DFT results

[r²SCAN+rVV10] NaNiO2 (P21/c): largest spin moment on one atom = 0.863 μB [lab value: NaNiO2 (monoclinic Jahn-Teller distorted layered structure, C2/m): ordered moment = 1 μB (powder, for Ni, neutron diffraction)]
[DFT-PBEsol] InVO₃ (#148): largest spin moment on one atom = 1.551 μB, Poisson's ratio (Hill average) = 0.375, longitudinal speed of sound in a polycrystal = 6.429 km/s, transverse speed of sound in a polycrystal = 2.878 km/s, elastic Debye temperature = 430.6 K
[LDA+U] InVSbF₆ (#143), -1% biaxial strain in the (0001) plane: largest spin moment on one atom = 2.614 μB
[HSE06+D3(BJ)] VHfS3Se (P3m1): largest spin moment on one atom = 1.626 μB
[DFT-HSE06] MnAuCsTe₂ (#67) (remark: not the ground state): largest spin moment on one atom = 4.653 μB
[DFT-HSE06] LiMnO2 (P2/c): largest spin moment on one atom = 3.406 μB [lab value: LiMnO2 (Pmmn): ordered moment = 3.69 μB (for Mn, 11 K, neutron powder diffraction)]
[optB88-vdW] manganese metasilicate (#148), on the lattice of MnGeO3: largest spin moment on one atom = 4.416 μB
[DFT-HSE06] NaCeS2 (R-3m): largest spin moment on one atom = 0.983 μB
[r²SCAN+D3(BJ)-ATM] VMgO₃ (#63): largest spin moment on one atom = 0.788 μB
[r²SCAN+rVV10] CuMoFr₂I₆ (#225), at 0.5 GPa (remark: not the ground state): largest spin moment on one atom = 2.556 μB
[DFT-r2SCAN] Au₂WTi₃ (#123) (remark: doubtful): largest spin moment on one atom = 1.047 μB
[r²SCAN+rVV10] InGeCrF₆ (#143), +1.5% uniaxial strain along [11-20] (remark: doubtful): largest spin moment on one atom = 2.513 μB, energy relative to the unstrained cell = 0.558 meV/atom, uniaxial stress, positive in tension = 0.748 GPa